We ran PBE0@PBE on GaAl₃O₆ (R3, #146) and found that its calculated band gap is 7.41 eV. As measured, GaAl3O6 (alloy, R-3c) has a band gap of 7.88 eV (film, XPS energy-loss onset).
We ran EAM (force field) on Fe3Ni2 (P4/mmm) (+2.4% biaxial strain in the (001) plane, other dimensions held) (remark: doubtful: it relaxed to a cell whose proportions differ from the given one's by over 8%) and found that its energy relative to the unstrained cell is 14.42 meV/atom and its mean in-plane stress, positive in tension is 7.819 GPa.